{"formula": "Sr2HfNbO6", "sg": "P4/mmm", "xc": "PBEsol", "DOS within ~0.2 eV of EF [states/eV per atom]": 0.210}
{"formula": "NiSi2", "sg": "I4/mmm", "xc": "MACE-MPA-0 (machine-learned potential)", "cell volume per atom [Å³/atom]": 12.2, "experiment": "NiSi2 (Fm-3m): volume 13.17 Å³/atom (diffraction)"}
{"formula": "C54 NbSi2", "sg": "Fddd", "xc": "CHGNet 0.3.0 (machine-learned potential)", "lowest optical-branch frequency at the BZ center (negative for an imaginary mode) [cm⁻¹]": -107.6}
{"formula": "rock-salt CrN", "xc": "PBE", "remark": "not the ground state", "crystal density [g/cm^3]": 6.150, "⟨dNN⟩ [Å]": 2.073, "lattice parameter along the a axis [Å]": 4.146, "average Cr-site bond length (6 nearest neighbors) [Å]": 2.073, "experiment": "density 6.14 g/cm³ (cubic, theoretical), a = 4.14 Å (fcc metal lattice, 298 K)"}
{"formula": "Sn4ZnSe5", "sg": "I4/mmm", "case": "pressure: 1.5 GPa", "xc": "PBEsol", "lattice parameter along the a axis [Å]": 4.128, "lattice parameter c [Å]": 28.67, "crystal density [g/cm^3]": 6.356, "⟨dNN⟩ [Å]": 2.735, "smallest first-neighbour distance of selenium [Å]": 2.550, "maximum first-shell bond length around selenium [Å]": 3.017}
{"formula": "MgCdS2", "sg": "R3m", "xc": "PBE", "cell volume per atom [Å³/atom]": 24.5}
{"formula": "CsMn2P2", "sg": "I4/mmm", "case": "+0.8% biaxial strain in the (001) plane", "xc": "PW91", "DOS within ~0.2 eV of EF [states/eV per atom]": 0.738, "spin polarisation of the electronic states near the Fermi level [%]": -71.84, "largest atomic spin magnetic moment [μ_B]": 1.763, "strain energy Es [meV/atom]": 0.881, "average of the two in-plane principal stresses (tension taken as positive) [GPa]": 0.830, "experiment": "CsMn2P2 (I4/mmm): ordered moment 2.94 μB (for Mn, at 3.5 K, by neutron diffraction, on a powder)"}
{"formula": "Ca3Cd8", "sg": "Im-3m", "xc": "MACE-MPA-0 (machine-learned potential)", "vL (polycrystal) [km/s]": 3.172, "polycrystalline transverse sound velocity [km/s]": 1.639, "θD from elastic constants [K]": 183.7}
{"formula": "Pd3P2S8", "sg": "P-3m1", "case": "-1.5% (0001) biaxial strain", "xc": "PBE0@PBE", "calculated Eg^dir [eV]": 3.436}
{"formula": "Hf3ZrO8", "sg": "P-4m2", "xc": "GW (G₀W₀@PBE)", "calculated Eg^dir [eV]": 6.062}
{"formula": "RbAgF3", "sg": "Pm-3m", "case": "relaxed from Pm-3m", "xc": "PBE", "νH": 0.338, "vL (polycrystal) [km/s]": 4.199, "polycrystalline transverse sound velocity [km/s]": 2.076, "θD from elastic constants [K]": 266.8}
{"formula": "L12-ordered Fe3Pt", "case": "uniaxial [001] strain of -2%", "xc": "MEAM (force field)", "cell volume per atom [Å³/atom]": 12.6, "experiment": "unstrained Fe3Pt (Pm-3m): volume 12.97 Å³/atom (diffraction)"}
{"formula": "cubic Laves phase SrPd2", "sg": "Fd-3m", "xc": "AM05", "K0 [GPa]": 97}
{"formula": "ZrRu3C", "sg": "Pm-3m", "case": "shear strain of +4.5% between the [001] and [110] directions", "xc": "LDA+SOC", "calculated bandgap [eV]": 0.00}
{"formula": "Ga2Ge2O7", "sg": "Fd-3m", "xc": "MACE-MPA-0 (machine-learned potential)", "G_VRH [GPa]": 45.40, "isotropic Young's modulus in the Voigt–Reuss–Hill (VRH) scheme [GPa]": 125.5, "c11 [GPa]": 391.8, "c12 [GPa]": 71.43, "c44 [GPa]": 12.23, "νH": 0.383}
{"formula": "Li2GeO3", "sg": "Cmc21", "xc": "PBEsol", "maximum first-shell bond length around lithium [Å]": 2.128}
{"formula": "rhombohedral BaTiO3", "sg": "R3m", "xc": "PBE", "average electron effective mass [m0]": 1.46, "experiment": "BaTiO3 (P4mm): electron mass 6.5 m_e"}
{"formula": "InGe2SbS5", "case": "sheet", "xc": "HSE06", "remark": "doubtful", "IP [eV]": 5.69}
{"formula": "CaMn4O8", "sg": "R-3m", "case": "+0.5% (0001) biaxial strain", "xc": "SevenNet-0 (machine-learned potential)", "cell volume per atom [Å³/atom]": 13.6}
{"formula": "hexagonal La2O2S", "sg": "P-3m1", "xc": "GW (G₀W₀@PBE)", "calculated Eg^dir [eV]": 5.353}
{"formula": "WVO4", "sg": "Cmmm", "case": "ferromagnetic", "xc": "PBE", "K0 [GPa]": 216}
{"formula": "rutile GeO2", "sg": "P42/mnm", "case": "at 5 GPa", "xc": "rigid-ion Morse (force field)", "G_VRH [GPa]": 173.0, "isotropic Young's modulus in the Voigt–Reuss–Hill (VRH) scheme [GPa]": 436.7, "c11 [GPa]": 468.0, "c12 [GPa]": 213.8, "c13 [GPa]": 199.7, "c33 [GPa]": 606.9, "experiment": "GeO2 (P42/mnm) at ambient pressure: C11 337.2 GPa (single crystal, ultrasonics), C13 187.4 GPa (single crystal, ultrasonics), C33 599.4 GPa (single crystal, ultrasonics); GeO2 (rutile structure, P42/mnm) at ambient pressure: C12 188.2 GPa (298 K); GeO2 (rutile, P42/mnm) at ambient pressure: shear modulus 150.9 GPa (293 K, Hill average of single-crystal elastic constants, ultrasonic pulse); GeO2 (tetragonal, P42/mnm) at ambient pressure: Young's modulus 378 GPa (isotropic average)"}
{"formula": "Ta2CN", "sg": "C2/m", "xc": "PW91", "calculated bandgap [eV]": 0.00}
{"formula": "HfZrTi2S8", "sg": "P3m1", "case": "+1.5% (0001) biaxial strain", "xc": "optB88-vdW", "cell volume per atom [Å³/atom]": 21.5}
{"formula": "ZrSi3O8", "sg": "Fmm2", "case": "+3% (100) biaxial strain", "xc": "PBEsol", "calculated Eg^dir [eV]": 4.522}
{"formula": "Sc2GaAlN4", "sg": "P3m1", "case": "-3% (0001) biaxial strain", "xc": "B3LYP", "calculated bandgap [eV]": 4.50}
{"formula": "ThAl", "sg": "Cmcm", "case": "+3.6% uniaxial strain along [100], other dimensions held", "xc": "PBEsol", "DOS within ~0.2 eV of EF [states/eV per atom]": 1.014, "mean Fermi velocity ⟨vF⟩ [10⁵ m/s]": 3.458, "strain energy Es [meV/atom]": 9.465, "uniaxial tensile stress (negative in compression) [GPa]": 3.341}
{"formula": "Sr2Ti2Ir4Ga", "sg": "C2/m", "xc": "optB88-vdW", "DOS within ~0.2 eV of EF [states/eV per atom]": 0.622}
{"formula": "Cs2PbSnICl5", "sg": "Pmmm", "xc": "PBE", "calculated Eg^dir [eV]": 1.229}
{"formula": "CdZnPF", "sg": "P-6m2", "xc": "PET-MAD-S 1.6 (machine-learned potential)", "c44 [GPa]": 23.15, "νH": 0.327, "vL (polycrystal) [km/s]": 4.698, "polycrystalline transverse sound velocity [km/s]": 2.383, "θD from elastic constants [K]": 300.7}
{"formula": "ZrSi2", "sg": "Fm-3m", "xc": "r2SCAN", "formation energy per atom [eV per atom]": 0.25, "experiment": "ZrSi2 (Cmcm): formation enthalpy -158.99 kJ/mol"}
{"formula": "TaNbCo6", "sg": "P-6m2", "case": "-2.4% (0001) biaxial strain", "xc": "PBEsol", "cell volume per atom [Å³/atom]": 11.2}